Calculated properties

crystal  symmetry  method  remark  volume [Å3/atom]  measured
cubic SiC₂N₄  Pn-3m  TPSS  -  21  -
monoclinic Cd₈Te₃Se₄S  Cm  SevenNet-l3i5 (machine-learned potential)  -  32  -
Ti2PtSi2  P4/mbm  GAM  -  14  -
monoclinic Mn₆CoGe  C2/m  r2SCAN  doubtful  13  -
tetragonal Sc₄Ti₄Si₃Ge  I4mm  r2SCAN  -  18  -
orthorhombic Ti₅Pd  Cmmm  PET-OMAD-S (machine-learned potential)  -  16  -
orthorhombic Hf₃TiAu₄  Fmm2  PBEsol  -  18  -
orthorhombic WSTe  Amm2  r2SCAN+D3(BJ)  -  21  -
NbAu2  I4/mmm  PET-OMat-S (machine-learned potential)  -  18  NbAu2 (P6/mmm): volume = 16.69 Å³/atom (diffraction)
rhombohedral Sr₂SiGeH₁₂  R-3m  PBEsol  -  10  -
tetragonal CaLa₂Cu₂O₆  I4/mmm  r2SCAN  -  13  -
InGaAlSb3  Amm2  PBEsol  -  24  -
orthorhombic Sr₂HfS₄  Pbam  r2SCAN  -  25  -
tetragonal Zr₅Pt₃  P-4m2  SevenNet-0 (machine-learned potential)  -  19  -
orthorhombic Mg₃Zn₂  Immm  r2SCAN+D3(BJ)  -  19  -
AcCdAsO  P4/nmm  r2SCAN  -  22  -